First-principles data

Task: estimate the PET-OMat-S (machine-learned potential) result for rock-salt HfN (ε$_{biax}$ = +1.2% in the (001) plane) (remark: without LO-TO splitting).
Answer: highest-frequency Γ mode without LO–TO splitting 485 1/cm

Q: What does r²SCAN give for B2 AlRu (at 2 GPa) (remark: without LO-TO splitting)?
A: The highest-frequency Γ mode without LO–TO splitting is 330 1/cm.

When Sn (alpha-Sn, diamond structure, Fd-3m) is measured, the highest zone-centre phonon is 197 cm⁻¹ (film, Raman spectroscopy).
Task: estimate the r²SCAN result for α-Sn (Fd-3m, #227) (remark: without LO-TO splitting).
Answer: highest-frequency Γ mode without LO–TO splitting 190 1/cm

Experimentally, SiO2 (P3221) has a highest zone-centre phonon of 1157 cm⁻¹ (1.5 K, infrared reflectivity fit).
Q: What does GGA-PBE give for alpha-quartz SiO$_{2}$ (remark: without LO-TO splitting)?
A: The highest-frequency Γ mode without LO–TO splitting is 1130 1/cm.

Task: estimate the GGA-PBEsol result for a two-dimensional structure of ordered AlTe$_{0.5}$Se$_{0.5}$ (remark: without LO-TO splitting).
Answer: highest-frequency Γ mode without LO–TO splitting 442 1/cm

Q: What does r²SCAN give for WO$_{3}$ (P-42$_{1}$m, #113) (uniaxial strain ε = +0.5% along [110]) (remark: without LO-TO splitting)?
A: The highest-frequency Γ mode without LO–TO splitting is 1055 1/cm.

Task: estimate the LDA result for Al$_{3}$Zr (I4/mmm, #139) (lattice fixed to that of TiAl$_{3}$) (remark: without LO-TO splitting).
Answer: highest-frequency Γ mode without LO–TO splitting 391 1/cm

Q: What does SevenNet-l3i5 (machine-learned potential) give for MnNi2O4 (Fd-3m) (remark: not the ground state; without LO-TO splitting)?
A: The highest-frequency Γ mode without LO–TO splitting is 574 1/cm.

Q: What does SevenNet-l3i5 (machine-learned potential) give for Ta2NbN3 (P-6) (remark: without LO-TO splitting)?
A: The highest-frequency Γ mode without LO–TO splitting is 667 1/cm.

Task: estimate the GGA-PBE result for ordered Ge$_{0.75}$Si$_{0.25}$ (P-4m2, #115) (remark: without LO-TO splitting).
Answer: highest-frequency Γ mode without LO–TO splitting 385 1/cm

Task: estimate the PET-OMat-S (machine-learned potential) result for a two-dimensional structure of ReSeTe (remark: without LO-TO splitting).
Answer: highest-frequency Γ mode without LO–TO splitting 244 1/cm

Task: estimate the SevenNet-l3i5 (machine-learned potential) result for AgZrSiAs (P4/nmm, #129) (remark: without LO-TO splitting).
Answer: highest-frequency Γ mode without LO–TO splitting 313 1/cm

Experimentally, AlAs (zinc blende, F-43m) has a highest zone-centre phonon of 363 cm⁻¹ (Raman).
Q: What does GFN1-xTB (tight binding) give for wurtzite AlAs (P6$_{3}$mc, #186) (remark: without LO-TO splitting)?
A: The highest-frequency Γ mode without LO–TO splitting is 343 1/cm.

Q: What does GFN1-xTB (tight binding) give for Ge$_{3}$C (P3m1, #156) (remark: without LO-TO splitting)?
A: The highest-frequency Γ mode without LO–TO splitting is 499 1/cm.

Task: estimate the r²SCAN result for B2 IrLu (remark: without LO-TO splitting).
Answer: highest-frequency Γ mode without LO–TO splitting 138 1/cm

Q: What does SevenNet-l3i5 (machine-learned potential) give for CdAu$_{4}$La$_{2}$Ge (R-3m, #166) (remark: doubtful: it relaxed to a cell whose proportions differ from the given one's by over 8%; without LO-TO splitting)?
A: The highest-frequency Γ mode without LO–TO splitting is 124 1/cm.

Task: estimate the PET-OMAD-S (machine-learned potential) result for InGa2SbAs2 (P3m1) (remark: without LO-TO splitting).
Answer: highest-frequency Γ mode without LO–TO splitting 244 1/cm

As measured, unstrained CuCl (F-43m) has a highest zone-centre phonon of 173 cm⁻¹ (single crystal, 80 K, Raman).
Task: estimate the revPBE result for wurtzite CuCl (P63mc) (+1.6% uniaxial strain along [1-100], other dimensions held) (remark: without LO-TO splitting).
Answer: highest-frequency Γ mode without LO–TO splitting 216 1/cm

In the lab, ZnO (P63mc) shows a highest zone-centre phonon of 551.7 cm⁻¹ (single crystal, 10 K, inelastic neutron scattering).
Task: estimate the Tersoff (force field) result for ZnO (F-43m, #216) (remark: without LO-TO splitting).
Answer: highest-frequency Γ mode without LO–TO splitting 661 1/cm

Q: What does MACE-MPA-0 (machine-learned potential) give for NbHfPb$_{2}$O$_{6}$ (P4/mmm, #123) (remark: without LO-TO splitting)?
A: The highest-frequency Γ mode without LO–TO splitting is 647 1/cm.

Task: estimate the SevenNet-l3i5 (machine-learned potential) result for VCo$_{2}$Li$_{3}$O$_{6}$ (C2/m, #12) (remark: without LO-TO splitting).
Answer: highest-frequency Γ mode without LO–TO splitting 562 1/cm

Task: estimate the MACE-MPA-0 (machine-learned potential) result for InAg7O4 (C2/m) (remark: without LO-TO splitting).
Answer: highest-frequency Γ mode without LO–TO splitting 497 1/cm

Q: What does r²SCAN give for SnKSb (P6$_{3}$mc, #186) (remark: without LO-TO splitting)?
A: The highest-frequency Γ mode without LO–TO splitting is 178 1/cm.

In experiments on unstrained PbSe (NaCl type, Fm-3m), the zone-centre TO phonon is 44 cm⁻¹ (77 K).
Q: What does PW91 give for rock-salt PbSe (Fm-3m) (+0.8% biaxial strain in the (001) plane) (remark: without LO-TO splitting)?
A: The highest-frequency Γ mode without LO–TO splitting is 43 1/cm.

Task: estimate the GGA-PBE result for GaIn$_{2}$Sb$_{3}$ (I-4m2, #119) (remark: without LO-TO splitting).
Answer: highest-frequency Γ mode without LO–TO splitting 197 1/cm

Experiment gives unstrained BN (hexagonal, AA' stacking, P63/mmc) a highest zone-centre phonon of 1367 cm⁻¹ (infrared spectroscopy).
Task: estimate the GGA-PBEsol result for w-BN (P63mc) (+1.6% biaxial strain in the (11-20) plane, other dimensions held) (remark: without LO-TO splitting).
Answer: highest-frequency Γ mode without LO–TO splitting 1094 1/cm

Q: What does GGA-PBEsol give for Ba$_{2}$OS (R-3m, #166) (ε$_{biax}$ = +2% in the (0001) plane) (remark: without LO-TO splitting)?
A: The highest-frequency Γ mode without LO–TO splitting is 279 1/cm.

Q: What does PET-MAD-S 1.6 (machine-learned potential) give for SnMg$_{4}$N$_{4}$ (P-43m, #215) (remark: without LO-TO splitting)?
A: The highest-frequency Γ mode without LO–TO splitting is 627 1/cm.

Task: estimate the LDA result for GaCsF$_{4}$ (I-4m2, #119) (remark: without LO-TO splitting).
Answer: highest-frequency Γ mode without LO–TO splitting 621 1/cm

Q: What does GGA-PBE give for Al$_{2}$Ru (I4/mmm, #139) (uniaxial [100] strain of +2%, laterally clamped) (remark: without LO-TO splitting)?
A: The highest-frequency Γ mode without LO–TO splitting is 432 1/cm.

Task: estimate the PET-OMat-S (machine-learned potential) result for Ga$_{3}$In$_{2}$Ti$_{3}$ (P-6m2, #187) (remark: without LO-TO splitting).
Answer: highest-frequency Γ mode without LO–TO splitting 259 1/cm

Task: estimate the GGA-PBEsol result for BaSe$_{3}$ (P-42$_{1}$m, #113) (remark: without LO-TO splitting).
Answer: highest-frequency Γ mode without LO–TO splitting 243 1/cm